Calculated properties

r2SCAN meta-GGA run on ScNiAl₂ (No. 63), uniaxial strain ε = +2.4% along [100] finished: D(E) averaged from about 0.2 eV below to about 0.2 eV above E_F = 0.421 states/eV per atom, elastic strain energy = 4.093 meV/atom, σ (uniaxial, tension positive) = 3.490 GPa
DFT (PBEsol) run on Ba₂SrHf₃O₉ (No. 65) finished: average volume per atom = 14.1 Å^3/atom
PET-OMat-S (machine-learned potential) run on Ti4Co3IrBi4 (P-43m) finished: average volume per atom = 19.0 Å^3/atom
HSE06 hybrid DFT run on MgIn₂SiN₄ (No. 121), biaxial ε_∥ = +0.8%, (001) plane finished: calculated lowest direct bandgap = 2.671 eV, hole effective mass (harmonic mean over directions) = 0.913 m_e, elastic strain energy = 0.839 meV/atom, mean biaxial stress (tension positive) = 1.316 GPa
r2SCAN+D3(BJ) run on BS (P-3m1) finished: incompressibility = 59 GPa; vs measured: BS (rhombohedral r-BS, R-3m): bulk modulus 42.2 GPa (powder, 300 K, synchrotron X-ray diffraction in diamond anvil cell)
DFT (PBEsol) run on NbAs (No. 109), -2.25% axial strain along [110] at fixed cross-section finished: elastic strain energy = 11.46 meV/atom, σ (uniaxial, tension positive) = -9.859 GPa
SCAN+rVV10 run on Au₇Al₃ (No. 12) finished: D(E) averaged from about 0.2 eV below to about 0.2 eV above E_F = 0.228 states/eV per atom
SevenNet-l3i5 (machine-learned potential) run on SmLuSi (No. 139) finished: incompressibility = 70 GPa
HSE06 hybrid DFT run on Ga₂F₃ (No. 12) finished: unit cell dimension a = 14.57 Å, b = 4.000 Å, lattice constant c = 5.232 Å, volumetric mass density = 4.414 g/cc, mean distance to the closest neighbouring atom = 2.044 Å, β (conventional cell) = 104.3 °
rVV10 run on C₆H₁₄N₄O₆ (No. 14), biaxial ε_∥ = +1.5%, (100) plane finished: average volume per atom = 8.6 Å^3/atom; vs measured: unstrained C6H14N4O6 (P21/c): volume 9.17 Å³/atom (100 K, diffraction)
r2SCAN meta-GGA run on Cu₄ZnSn (No. 12) finished: D(E) averaged from about 0.2 eV below to about 0.2 eV above E_F = 0.243 states/eV per atom
vdW-DF-cx run on TaCo₆Cu (No. 123) finished: D(E) averaged from about 0.2 eV below to about 0.2 eV above E_F = 1.062 states/eV per atom, near-E_F spin polarization = -78.43 %, largest single-site spin moment (m_max) = 1.689 μB
HSE12s run on IrPtCuAl₃ (No. 25) finished: D(E) averaged from about 0.2 eV below to about 0.2 eV above E_F = 0.376 states/eV per atom
HSE06+D3(BJ) run on Lu₂Br₅ (No. 11), uniaxial strain ε = +3% along [010] (remark: doubtful: the average over energy may be far from the value at the Fermi level itself, and can even change the other way) finished: D(E) averaged from about 0.4 eV below to about 0.4 eV above E_F = 0.352 states/eV per atom
LDA+U run on VSe (No. 63), +3% axial strain along [010] at fixed cross-section finished: largest single-site spin moment (m_max) = 2.575 μB
r2SCAN meta-GGA run on Ti₅Mo₃ (No. 123), uniaxial strain ε = -2.25% along [001] finished: strain averaged over the two transverse directions = 0.798 %
PET-OMAD-S+D3(BJ) (machine-learned potential) run on C₁₈H₁₀Cl₂O₂S₂ (No. 2) finished: average volume per atom = 10.6 Å^3/atom; vs measured: volume 11.20 Å³/atom (130 K, diffraction)
HSE06+D3(BJ) run on Hf₂TiSe₆ (No. 12) finished: calculated lowest direct bandgap = 0.728 eV
MACE-MPA-0 (machine-learned potential) run on Ti₂GaN (No. 166) finished: average volume per atom = 13.1 Å^3/atom
HSE06 hybrid DFT run on Pb2CoTeO6 (R-3) finished: largest single-site spin moment (m_max) = 2.748 μB; vs measured: Pb2CoTeO6 (monoclinic ordered double perovskite, P21/c): ordered moment 2.43 μB (for Co, 5 K, neutron powder diffraction)
HSE12 run on In8As7Sb (P-4m2), +1.2% biaxial strain in the (001) plane finished: average volume per atom = 29.3 Å^3/atom
DFT (PBEsol) run on Ba3Sr2CaPd3Ag3 (C2) finished: average volume per atom = 29.1 Å^3/atom
SCAN+rVV10 run on SrNiYTaO₆ (No. 216) finished: net magnetization = 0.20 μ_B/atom
HSE06 hybrid DFT run on Mg₅TeSe₄ (No. 71) finished: average volume per atom = 21.5 Å^3/atom